Compound, Symmetry, System, Functional, Remark, Result, experiment
HfZrCo₂Cu₂Zn₂, No. 115, -, HSE, -, calculated band gap 0.00 eV, -
Hf6CoSe2, P-62m, +0.8% uniaxial strain along [1-100], HSE, -, calculated band gap 0.00 eV, -
CaIrO₃, No. 182, -, MACE-MPA-0 (machine-learned potential), -, volume 13.5 Å³ per atom, "CaIrO3 (Cmcm): volume 11.29 Å³/atom (2 K, diffraction)"
Sc4ZrCd5, P4/mmm, on the lattice of Sc4ZrZn5, PET-OMAD-S (machine-learned potential), -, bulk modulus 145 GPa, -
YGa₄, No. 11, -, LDA, -, density of states within about 0.2 eV of the Fermi level 0.254 states/eV per atom, -
AuIn2, Pnma, -1% biaxial strain in the (010) plane, GGA-PBEsol, doubtful, energy relative to the unstrained cell 1.689 meV/atom, -
HfZrCo₂Pt₂Zn₂, No. 115, -, SevenNet-l3i5 (machine-learned potential), without LO-TO splitting, highest zone-center phonon 176 cm⁻¹, -
Ti₅Ga, No. 65, -, SOGGA11, -, volume 17.5 Å³ per atom, -
CuGaF4, P-43m, at 4 GPa, r²SCAN, -, density of states within about 0.2 eV of the Fermi level 1.234 states/eV per atom, -
Fe₅SbAs₃, No. 44, -, PET-OMat-S (machine-learned potential), -, volume 14.6 Å³ per atom, -
TaCd, No. 67, -, OFR2, -, calculated band gap 0.00 eV, -
Mg₂ScAs₂, No. 164, -, HSE06+D3(BJ), -, volume 19.6 Å³ per atom, -
K2MnGeF6, R-3, spins up-up-down, GGA-PBEsol, -, mean distance to the nearest neighbour 2.225 Å, -
Ti₃VC₂P₂, No. 164, uniaxial strain ε = +3.6% along [0001], GGA-PBEsol, -, volume 12.0 Å³ per atom, -
NaLiNb₂S₄, No. 164, -, GGA-PBEsol, -, volume 16.4 Å³ per atom, -
Fe3Ir, P63/mmc, -, MACE-MPA-0 (machine-learned potential), -, elastic constant C44 37.84 GPa; Poisson's ratio (Hill average) 0.277; longitudinal speed of sound in a polycrystal 3.095 km/s; transverse speed of sound in a polycrystal 1.719 km/s; elastic Debye temperature 245.9 K, -